DFT results

With SevenNet-0 (machine-learned potential), we obtain for ordered CuS0.5Se0.5 (#156) a volume of 18.4 Å³/atom. With PBEsol, we obtain for ScInGa2O6 (#146) (46% unlike-species pairs, R3 ordering) a density of 5.983 g/cm³, a mean distance to the nearest neighbour of 1.996 Å, a lattice constant a of 5.215 Å and a lattice constant c of 27.94 Å. Calculations on ordered Sn0.25Ge0.75 (#122) with PET-OMat-S (machine-learned potential) yield a volume of 26.9 Å³/atom. Calculations on ThRu2Sn2 (#139) (using the ThRu2Ge2 cell parameters) with r2SCAN yield a mean distance to the nearest neighbour of 2.624 Å and a mean distance from the Sn site to its 5 nearest neighbours of 2.477 Å. With PBEsol, we obtain for Sn3S4Se2 (#8) (remark: doubtful: it includes the strain energy of another functional's geometry) an energy relative to the C2/m order with 39% unlike pairs of 2.406 meV/atom. With LDA, we obtain for YZn3PAs2 (#187) ((11-20)-plane biaxial strain: +0.75%) a calculated smallest direct gap of 0.664 eV. Calculations on BaLiTeF (#129) with PBEsol yield a mean electron mass of 0.49 m_e. Calculations on Ag6GaBi (#25) ((001)-plane biaxial strain: -2.25%) with PBEsol (remark: doubtful) yield an energy relative to the unstrained cell of 7.110 meV/atom. With PBE, we obtain for tellurium-I (ε_[0001] = +1.2%, uniaxial) (remark: doubtful: the gap is so narrow that the bands may be crossed or inverted) a calculated band gap of 0.10 eV. Experiment gives unstrained Te (P3121) a band gap of 0.32 eV (298 K). With SevenNet-0 (machine-learned potential), we obtain for W3ReFe8 (#156) a volume of 12.0 Å³/atom. With PBEsol, we obtain for a two-dimensional (2D) nanosheet of titanium(IV) telluride (TiTe2) (remark: doubtful) a density of states within about 0.2 eV of the Fermi level of 0.494 states/eV per atom. Calculations on ordered RuGe0.5Si0.5 (#4) (at a pressure of 1.5 GPa) with PBE0@PBE (remark: doubtful: the k-points may have missed a band edge, or a crossing of bands) yield a calculated smallest direct gap of 0.998 eV. When RuGe0.5Si0.5 (alloy, P213) at ambient pressure is measured, the band gap is 0.2 eV (electrical transport). Calculations on NbMo (#65) (at a pressure of 4 GPa) with PBEsol yield a volume of 16.1 Å³/atom. Calculations on TaV3O8 (#65) ((100)-plane biaxial strain: -1.6%) with PBEsol yield a longest distance from Ta to its first shell of neighbours of 1.997 Å and a strain normal to the (100) plane of 0.583 %. Calculations on ordered Mg0.6Zn0.4O (#166) (biaxially strained by -4.5% in the (0001) plane, cell otherwise fixed) with r2SCAN yield a calculated smallest direct gap of 3.304 eV. Calculations on ordered Ga0.5Al0.5N (#8) with PET-OMat-S+D3(BJ) (machine-learned potential) yield a volume of 11.0 Å³/atom. Calculations on ordered Ge0.25Si0.75O2 (#156) with PBEsol yield a lattice constant a of 5.338 Å, a lattice constant c of 8.742 Å, a density of 2.193 g/cm³ and a mean distance to the nearest neighbour of 1.616 Å. Calculations on CoNbSe4 (P-6m2) (-1% biaxial strain in the (0001) plane) with rev-vdW-DF2 yield a strain normal to the (0001) plane of 0.751 %. With PBEsol, we obtain for RuTiO4 (#65) (using the ZrTiO4 cell parameters) a mean distance to the nearest neighbour of 2.001 Å and a mean distance from the Ru site to its 6 nearest neighbours of 2.017 Å. Calculations on a sheet of TiSSe with rSCAN yield a density of states within about 0.2 eV of the Fermi level of 0.208 states/eV per atom. With PBE+D3(BJ), we obtain for MgO (Fm-3m) a volume of 9.3 Å³/atom. When it is measured, the volume is 9.35 Å³/atom (300 K, diffraction). With r2SCAN, we obtain for NbWTi2O8 (Pm) (-1.5% biaxial strain in the (001) plane, other dimensions held) a density of states within about 0.4 eV of the Fermi level of 0.389 states/eV per atom and a mean in-plane stress, positive in tension of -8.434 GPa. Calculations on cubic barium zirconium oxide with HSE06 yield a calculated band gap of 4.62 eV. As measured, it has a band gap of 5.3 eV (cubic perovskite). With GW (G0W0 from PBE), we obtain for ordered Ga0.5Al0.5Sb (#156) a calculated band gap of 0.78 eV.